Calculated properties

Formula  Space group  Case  Functional  Remark  Theoretical energy gap [eV]  experimental value
monoclinic ordered PbS0.5Se0.5  C2/m, No. 12  -  WC  -  0.31  PbS0.5Se0.5 (alloy, Fm-3m): band gap = 0.33 eV (300 K)
trigonal Li2PbMgP2O8  P-3, No. 147  [11-20] axis strained uniaxially by -1.6%  HSE06@PBE  -  6.40  -
2H-CuGaO2  P63/mmc  +2% biaxial strain in the (0001) plane  GW (G0W0@PBE)  -  1.79  unstrained CuGaO2 (phase not stated): optical gap = 3.6 eV (direct absorption edge, at F and L points)
trigonal Zr2SSeTe2  P3m1, No. 156  -  optB88-vdW  -  0.00  -
Na4LiF5  R-3m  -  r²SCAN+D4  -  7.43  -
trigonal SiO2 (silica)  P3_121, No. 152  +3.6% (0001) biaxial strain, out-of-plane dimension fixed  HSE06+D4  -  7.60  unstrained SiO2 (α-quartz, P3121): band gap = 8.9 eV
trigonal CaCdZnSe3 (calcium cadmium zinc selenide)  P3m1, No. 156  -  HSE06@PBE  -  1.84  -
tetragonal TiNbN2 (titanium niobium nitride)  P4/mmm, No. 123  under biaxial strain of +0.8% in the (110) plane  LDA  -  0.00  -
ordered Sn0.75Ge0.25O  -  2D form  HSE06@PBE  -  3.64  -
monoclinic SrGa2As2 (strontium gallium arsenide)  P2_1/c, No. 14  under biaxial strain of -3% in the (001) plane  revPBE+D3(BJ)  doubtful: the k-points may have missed a band edge, or a crossing of bands  1.02  -
tetragonal ReMoO6 (rhenium molybdenum oxide)  P4/mmm, No. 123  under biaxial strain of +1% in the (001) plane  LDA  -  0.00  -
monoclinic Ge2Sb2Se2Te3  Cm, No. 8  under biaxial strain of -1.5% in the (100) plane  vdW-DF  -  0.00  -
Hf4CN3  Pm-3m  +1% biaxial strain in the (001) plane, other dimensions held  PBEsol  -  0.00  -
PtSiCSn  R3m  at 4 GPa  rev-vdW-DF2  -  0.00  -
B3N2P  Imm2  +3% shear strain between [001] and [100]  HSE06@PBE  -  1.67  -
ZrTi2MoN4  R3m  +2.4% biaxial strain in the (10-10) plane  PBEsol  -  0.00  -